We ran MACE-MPA-0 (machine-learned potential) on HfNbS4 (space group P-4m2) and found that its cell volume per atom is 19.5 Å3/atom.
We ran LDA on RuGe (space group Pm3̄m, #221) and found that its cell volume per atom is 13.3 Å3/atom.
We ran LDA on B1 scandium nitride and found that its cell volume per atom is 10.8 Å3/atom. In experiments on ScN (Fm-3m), the volume is 10.94 Å³/atom (diffraction).
We ran r²SCAN on In₆P₅As (space group C222, #21) and found that its cell volume per atom is 26.2 Å3/atom.
When ZnMg₄O₅ (space group Immm, #71) is calculated with PBE, the cell volume per atom is 9.9 Å3/atom.
When Mo₂WZrN₄ (space group P3̄m1, #164) is calculated with PBE, the cell volume per atom is 10.6 Å3/atom.
We ran r²SCAN on Si2N2O (space group Cmc21) (+2% uniaxial strain along [001]) and found that its cell volume per atom is 12.1 Å3/atom. In experiments on unstrained Si2N2O (Cmc21), the volume is 11.81 Å³/atom (diffraction).
We ran PBE on Cr₁₀Pr₄Er₅Ge₁₀ (space group Immm, #71) and found that its cell volume per atom is 19.6 Å3/atom.
When AlIn₅P₆ (space group Cm, #8) is calculated with PBE, the cell volume per atom is 25.4 Å3/atom.
When Zn₂SeTe (space group Pm, #6) is calculated with PET-OMat-S+D3(BJ) (machine-learned potential), the cell volume per atom is 25.3 Å3/atom.
We ran BLYP on willemite-II Si3N4 (space group I-43d) (-1.5% biaxial strain in the (111) plane) and found that its cell volume per atom is 9.8 Å3/atom. Experiment gives unstrained Si3N4 (P63/m) a volume of 10.39 Å³/atom (150 K, diffraction).
We ran SevenNet-0 (machine-learned potential) on YInGa2O6 (space group R3) (+2% biaxial strain in the (10-10) plane) and found that its cell volume per atom is 12.3 Å3/atom.
We ran SevenNet-0 (machine-learned potential) on TaZrCa₂O₆ (space group P4/mmm, #123) and found that its cell volume per atom is 13.8 Å3/atom.
We ran PBE on ZnMgO₂ (space group P4̄m2, #115) (+2% biaxial strain in the (001) plane) and found that its cell volume per atom is 12.4 Å3/atom.
When Cu₂Pt (space group P3̄m1, #164) (+0.5% biaxial strain in the (0001) plane) is calculated with PBE, the cell volume per atom is 13.5 Å3/atom.
We ran PET-OMAD-S (machine-learned potential) on NbTaAsP (space group Imm2, #44) (-3.6% biaxial strain in the (010) plane) and found that its cell volume per atom is 15.7 Å3/atom.